r2SCAN+D4 predicts that K2CuBi (space group #63) (remark: without LO-TO splitting) has a maximum zone-center phonon frequency (no LO-TO splitting) of 220 cm-1.
r2SCAN meta-GGA gives VAs2 (space group #181) (remark: without LO-TO splitting) a maximum zone-center phonon frequency (no LO-TO splitting) of 207 cm-1.
r2SCAN meta-GGA predicts that Na2LiTaO4 (space group #8) has a ⟨ε_∞⟩ of 3.339 and a directionally averaged long-wavelength refractive index of 1.827.
r2SCAN meta-GGA gives BaIn2Ga2 (space group #139) (under an applied pressure of 2 GPa) a D(E) averaged from about 0.2 eV below to about 0.2 eV above E_F of 0.201 states/eV per atom.
DFT-LDA gives BaAu2O2 (space group #141) a directional harmonic mean hole mass ⟨1/m_h*⟩⁻¹ of 0.323 mₑ.
MACE-MPA-0 (machine-learned potential) predicts that LaCu2BiO2Se2 (space group #99) (+1% (100) biaxial strain) has an E_strained − E_unstrained of 1.365 meV/atom and a ⟨σ_∥⟩ (tension positive) of 1.188 GPa.
vdW-DF-C09 predicts that VInO2 (space group #166) has a theoretical VBM–CBM gap of 0.00 eV.
rVV10 predicts that InAs (space group #129) has a lowest Γ-point phonon frequency excluding acoustic modes (imaginary reported as negative) of 57.85 cm-1.
PBE0-1/3 predicts that Sr2InRh3O8 (space group #160) has a theoretical VBM–CBM gap of 4.72 eV.
r2SCAN meta-GGA predicts that RbBrF6 (space group #166) (+3% (10-10) biaxial strain) (remark: without LO-TO splitting) has a maximum zone-center phonon frequency (no LO-TO splitting) of 560 cm-1. Measurements on unstrained RbBrF6 (R-3) find a highest zone-centre phonon of 564 cm⁻¹ (powder, Raman spectroscopy at room temperature).
MACE-MPA-0 (machine-learned potential) gives CaMgAu2Si (space group #119) a lowest Γ-point phonon frequency excluding acoustic modes (imaginary reported as negative) of 50.78 cm-1.
r2SCAN meta-GGA gives Zn3Sn2SiP6 (space group #5) (using the Zn3SiGe2P6 cell parameters) (remark: without LO-TO splitting) a maximum zone-center phonon frequency (no LO-TO splitting) of 531 cm-1.
r2SCAN meta-GGA gives CaIrAl3 (space group #107) a ρ(300 K) of 22.0 μΩ cm.
DFT (PBEsol) predicts that tetragonal BaPbO3 (space group I4/mcm) (+2% biaxial strain in the (100) plane) has a volume of 16.0 Å³/atom. In experiments on unstrained BaPbO3 (C2/m), the volume is 15.47 Å³/atom (diffraction).
r2SCAN meta-GGA gives Na2LiN9 (space group #12) a m_e* of 1.24 mₑ.
r2SCAN meta-GGA gives TaCo2Ga (space group #225) (-3.6% (001) biaxial strain) a volume of 12.6 Å³/atom. In experiments on unstrained TaCo2Ga (Fm-3m), the volume is 12.99 Å³/atom (diffraction).
DFT (PBEsol) predicts that Cu2Ag3 (space group #71) has a Debye characteristic temperature from elastic data of 249.3 K.
r2SCAN+D4 predicts that Ba2LaBiO6 (space group #12) (-3% uniaxial deformation along [010]) has a theoretical minimum direct band gap of 2.854 eV. Experiment gives unstrained Ba2LaBiO6 (monoclinic double perovskite, C2/m) an optical gap of 1.77 eV (powder, diffuse reflectance).
DFT-LDA gives Li3BiSe3S (space group #8) (remark: without LO-TO splitting) a maximum zone-center phonon frequency (no LO-TO splitting) of 456 cm-1.
DFT (PBEsol) gives Ba2SrGa2 (space group P-3m1) a volume of 36.2 Å³/atom.
GFN1-xTB (tight binding) predicts that TiSi3C4 (space group #160) has an elastic tensor component C13 of 99.37 GPa, an elastic tensor component C33 of 331.7 GPa, an elastic tensor component C44 of 64.59 GPa and a ν_H of 0.291.
GW (G0W0 from HSE06) predicts that MgPbF6 (space group #148) has a theoretical VBM–CBM gap of 7.49 eV.
rev-vdW-DF2 gives InGeTe2 (space group #166) (-1.5% (0001) biaxial strain) a D(E) averaged from about 0.2 eV below to about 0.2 eV above E_F of 0.436 states/eV per atom, an average Fermi velocity of 7.020 10⁵ m/s and a ⟨σ_∥⟩ (tension positive) of -0.941 GPa.
CAM-B3LYP+SOC predicts that BaCa3S4 (space group #123) (remark: without LO-TO splitting) has a maximum zone-center phonon frequency (no LO-TO splitting) of 301 cm-1.